Simulation summary

## WMo3S8 in P-6m2, Sb substituting for Mo (site 2 of 2), 1 in 12
LDA results
net spin magnetization integrated over the cell: 0.931 μ_B
highest spin magnetic moment among all atomic sites: 0.191 μ_B

## hexagonal Ag3 Zn1 in P63/mmc, no. 194, (0001)-oriented surface, 9.3-Å-thick slab
r2SCAN results
calculated E_g: 0.0 eV

## monoclinic ordered HfMo0.5W0.5O5 in Cm, no. 8, neutral point defect V_Hf (site 1 of 2), 28-atom host supercell
PBEsol results
average outward breathing displacement of the defect's nearest neighbours: 0.283 Å
displacement d_max of the most displaced host atom: 1.166 Å

## tetragonal Al2 Cu1 Ti1 in P4/mmm, no. 123, (110)-oriented surface, 8.1-Å-thick slab
PBEsol results
workfunction: 4.2 eV

## monoclinic As2 Se3 in C2/m, no. 12
HSE06@PBE results
calculated widest band gap in the vicinity of the Fermi level: 1.140 eV
calculated HOMO-LUMO energy gap ΔE_HL: 1.140 eV
expt.: As2 Se3 (amorphous): optical gap 1.76 eV (Tauc plot)

## Cu3Au-type VPt3, (111)-oriented surface, 6.7-Å-thick slab
PBEsol results
DOS near E_F (about ±0.2 eV): 1.218 states/eV per atom
spin polarization near the Fermi level: 47.44 %
highest spin magnetic moment among all atomic sites: 1.192 μ_B

## hexagonal ordered W0.5Mo0.5Se2 in P-6m2, no. 187, neutral point defect O_i, 24-atom host supercell
PBEsol results
calculated widest band gap in the vicinity of the Fermi level: 0.670 eV
calculated HOMO-LUMO energy gap ΔE_HL: 0.670 eV
expt.: W0.5Mo0.5Se2 (monolayer, P63/mmc): optical gap 1.57 eV (monolayer, 300 K, photoluminescence)

## tetragonal C2 Ta1 V1 in P4/mmm, no. 123, (110)-oriented surface, 10.9-Å-thick slab
SevenNet-0 (machine-learned potential) results
γ_surf: 1.4 J/m^2

## orthorhombic Ag1 Mo4 in Fmmm, no. 69, (010)-oriented surface, 8.8-Å-thick slab
PBE results
workfunction: 4.4 eV

## rhombohedral S1 Se1 Ti1 in R3m, no. 160
PBE+D3(BJ) results
Fermi velocity averaged over the Fermi surface: 1.917 10⁵ m/s

## tetragonal ordered Si0.5Ge0.25Sn0.25 in P-4m2, no. 115, point defect Sb_Sn, (001)-oriented, in-plane biaxial strain of +2%, 1 of 8 sites doped
PBEsol results
a-axis length: 4.156 Å
unit-cell edge length c: 5.685 Å
avg. dopant–NN distance (4 neighbors): 2.612 Å
relative change in mean atomic volume: -0.256 %

## InSe in Pnnm, (010) surface, 11.1 Å film
LDA results
workfunction: 4.5 eV
expt.: InSe (R3m): work function 4.5 eV ((001) face, XPS secondary-electron cutoff)